Computed values

r²SCAN+U (on a learned potential's structures, which DFT didn't relax again where its forces were small, with any size correction from that potential's own relaxations) run on K2FeF5 (C2/m) finished: migration barrier for F by vacancies along the easiest path = 0.129 eV
r²SCAN+rVV10 run on Ra4GeSiS8 (Pmc21), K on Ra's site finished: room-temperature width of the acceptor's emission band = 0.519 eV
HSE06 with spin-orbit coupling where it matters, averaged at 300 K, over all directions run on Zn2Si2AsP3 (C2) finished: mean hole mass in HSE06 = 0.42 mₑ
r2SCAN run on YUPd6 (P4/mmm) finished: volume = 17.4 Å³/atom
r²SCAN+rVV10 run on α-BaAl2Ge2 finished: bulk modulus = 60 GPa
PBEsol run on Sc2Tc (I4/mmm) finished: volume = 19.4 Å³/atom
r²SCAN+rVV10 run on chalcopyrite ZnGeSb2 finished: density = 5.65 g/cm³, energy above competing phases = 15 meV/atom, cohesive energy = 2.86 eV/atom
r²SCAN+rVV10 run on LiSr2InGe2 (Pnma) finished: net moment = 0.00 μB/atom
r2SCAN run on Bi5Ru2O12 (C2/m) finished: largest atomic moment = 1.24 μB, magnetisation = 0.00 T, lead of parallel spins over the best other order = -76 meV per magnetic atom
r2SCAN run on Zr4Co3Ni (Im-3m), (110) face, slab: large finished: adsorption energy of F by r2SCAN = -2.572 eV
r2SCAN run on α-GaPO4 (P3121) finished: shear modulus = 29 GPa, Young's modulus = 71 GPa
r²SCAN+rVV10 run on La5Ge4 (Pnma) finished: volume = 28.5 Å³/atom; vs observed: volume = 28.46 Å³/atom (diffraction)
r2SCAN run on Tb3Cu2Ge4 (C2/m), (001) surface finished: work function = 4.22 eV
r²SCAN+rVV10 run on ZnSn(BO3)2 (R-3), (01-12) face finished: surface energy = 1.22 J/m2
r2SCAN run on tetrapalladium sulfide (P-421c) finished: net moment = 0.00 μB/atom
r²SCANh run on Ga24TiSi5O48 (P2/m) finished: calculated band gap = 3.91 eV